{"formula": "monoclinic AgP2SbSe6", "sg": "C2", "xc": "GGA-PBE", "remark": "doubtful", "hole mass (harmonic mean over directions) [m_e]": 1.181}
{"formula": "3R-MoTe2", "sg": "R3m", "case": "sheet, 1 layer", "xc": "rVV10", "electron affinity [eV]": 3.99, "measured": "MoTe2 (P63/mmc): electron affinity = 4.14 eV (film, 5.6 nm, UPS valence edge combined with the Tauc gap)"}
{"formula": "trigonal CdZnSe2", "sg": "P3m1", "case": "(11-20)-oriented surface, thickness t = 6.2 Å", "xc": "GGA-PBEsol", "mean distance to the nearest neighbour [Å]": 2.449, "distance between the film's outermost nuclei [Å]": 4.623, "shortest distance between two atoms [Å]": 2.372}
{"formula": "rhombohedral La4Hf3TiO14", "sg": "R-3m", "xc": "GGA-PBEsol", "energy of formation [eV/atom]": -3.62}
{"formula": "MgCoGeO4", "sg": "Imma", "xc": "GGA-PBEsol", "largest spin moment on one atom [μB]": 2.306}
{"formula": "NbGa3", "sg": "I4/mmm", "case": "(100) surface, 7.5 Å film", "xc": "GGA-PBE", "work function [eV]": 4.20}
{"formula": "hexagonal WMoC2", "sg": "P-6m2", "case": "(11-20)-oriented surface, thickness t = 7.2 Å", "xc": "r²SCAN", "remark": "doubtful", "density of states within about 0.2 eV of the Fermi level [states/eV per atom]": 0.363}
{"formula": "trigonal Al3NPAs", "sg": "P3m1", "case": "(11-20)-oriented surface, thickness t = 5.5 Å", "xc": "PET-OMAD-S+D3(BJ) (machine-learned potential)", "surface energy [J/m2]": 0.94}
{"formula": "Ag3As", "sg": "P63cm", "case": "Se substituting for As, 1 in 6", "xc": "GGA-PBEsol", "density of states within about 0.4 eV of the Fermi level [states/eV per atom]": 0.261}
{"formula": "HfSSe", "case": "Cl-on-Se substitution (Cl_Se) (site 1 of 3) in a sheet, substitution level 1/9", "xc": "GGA-PBE", "calculated widest gap near the Fermi level [eV]": 0.817, "calculated gap between filled and empty levels [eV]": 0.000}
{"formula": "W2Ta", "sg": "P-3m1", "case": "(10-10) surface, 3.9 Å film", "xc": "WC", "remark": "doubtful: it includes the strain energy of another functional's geometry", "surface energy [J/m2]": 3.61}
{"formula": "orthorhombic GaSc2Al3N6", "sg": "Amm2", "case": "Si-on-N substitution (Si_N) (site 4 of 6), substitution level 1/12", "xc": "GGA-PBEsol", "lattice constant a [Å]": 4.348, "lattice constant b [Å]": 4.909, "lattice constant c [Å]": 12.28, "mean distance from the doped site to its 6 nearest neighbours [Å]": 2.452, "change in volume per atom [%]": 13.94}
{"formula": "chalcopyrite AgInS2", "sg": "I-42d", "case": "neutral In vacancy, 32-atom cell, from the pure elements", "xc": "WC", "remark": "doubtful: it includes the strain energy of another functional's geometry", "defect formation energy [eV]": 4.22}
{"formula": "trigonal K2NaCl3", "sg": "P-3m1", "xc": "PET-MAD-S 1.6+D3(BJ) (machine-learned potential)", "energy of formation [eV/atom]": -2.26}
{"formula": "rhombohedral FePd (iron palladium)", "sg": "R-3m", "case": "(11-20)-oriented surface, thickness t = 8.0 Å", "xc": "GGA-PBE", "work function [eV]": 4.20}
{"formula": "orthorhombic TiMoSi2", "sg": "Pmn2_1", "xc": "PET-MAD-S 1.6 (machine-learned potential)", "remark": "doubtful: it relaxed to a cell whose proportions differ from the given one's by over 8%; without LO-TO splitting", "top optical phonon [cm-1]": 464}